DFT results

Crystal; Symmetry; Case; Functional; E_form [eV atom⁻¹]; experimental value
tetragonal silica; I4/mcm; -; DFT-r2SCAN; -2.58; SiO2 (phase not stated): formation enthalpy -910.9 kJ/mol (298.15 K, solid)
Nb12Mn3Fe; Fm-3; -; DFT-PBEsol; 0.02; -
monoclinic La3LuO6; C2/m; -; DFT-r2SCAN; -3.68; -
Mn2VTe5; P-1; -; r²SCAN+rVV10; -0.48; -
tetragonal CdTh3Pa2Te4; P4/mmm; treated as non-magnetic; r²SCAN+rVV10; -0.77; -
orthorhombic YAg3PdO4; Pnma; -; DFT-r2SCAN; -1.26; -
hexagonal Cu3ScO3; P6_3/mcm; -; DFT-r2SCAN; -1.45; -
hexagonal Cr2AuC; P6_3/mmc; -; DFT-r2SCAN; 0.02; -
tetragonal BaW2O7; I4/mmm; -; DFT-r2SCAN; -2.47; -
orthorhombic Ti2Si5; Fddd; -; DFT-r2SCAN; -0.30; -
monoclinic Y2Cu2O5; P2_1/m; -; r²SCAN+U; -2.50; Y2Cu2O5 (Pna21): formation enthalpy -2210 kJ/mol (powder, 298.15 K)
orthorhombic Be2AsN3; Cmc2_1; -; r²SCAN+rVV10; -0.75; -
Ba2Fe6O11; P321; -; r²SCAN+U; -1.97; -
trigonal Zn3O2S; P3; -; r²SCAN+rVV10; -1.40; -
triclinic Ag3Ga2P3; P1; -; r²SCAN+rVV10; -0.20; -
monoclinic SrTiInSi2; P2_1/m; -; DFT-r2SCAN; -0.56; -
trigonal silicon nitride; P-3m1; -; DFT-r2SCAN; -1.15; Si3N4 (β, P63): formation enthalpy -852 kJ/mol
orthorhombic ordered Rb0.5Li0.5Cl; Cmcm; -; r²SCAN0; -2.19; -
rhombohedral indium sulfide; R-3c; -; DFT-r2SCAN; -0.75; In2S3 (SOL-A): formation enthalpy -85 kcal/mol, or -0.737 eV/atom (298 K)
triclinic Ga2MoSe6; P1; -; r²SCAN+rVV10; -0.58; -
monoclinic Be3Sb2P4; P2_1/c; -; r²SCAN+rVV10; -0.22; -
monoclinic molybdenum(II) bromide; P2_1/c; -; r²SCAN+U+rVV10; -0.59; MoBr2 (Cmce): formation enthalpy -62.4 kcal/mol, or -0.902 eV/atom (298 K)
Sr2ZrO4; Pbca; -; DFT-r2SCAN; -3.40; -
trigonal HgBeSe2; P3_121; -; r²SCAN+rVV10; -0.47; -
tetragonal CaCoN; P4_2/mmc; -; DFT-r2SCAN; -0.71; -
trigonal Rh4O3; P321; -; DFT-r2SCAN; -0.54; -
Ti5NiN; Pnma; -; DFT-r2SCAN; -0.69; -
Mg2Si; Fm-3m; -; DFT-r2SCAN; -0.20; formation enthalpy -67 kJ/mol, or -0.23 eV/atom
tetragonal Mn2Ag; I4/mmm; -; DFT-r2SCAN; -0.03; -
triclinic Ag2CuPO4; P-1; -; r²SCAN+rVV10; -1.28; -
monoclinic HfMoO4; P2_1/c; -; r²SCAN+U; -2.92; -
trigonal BaMnFe3ScO8; P3; -; r²SCAN+U; -2.36; -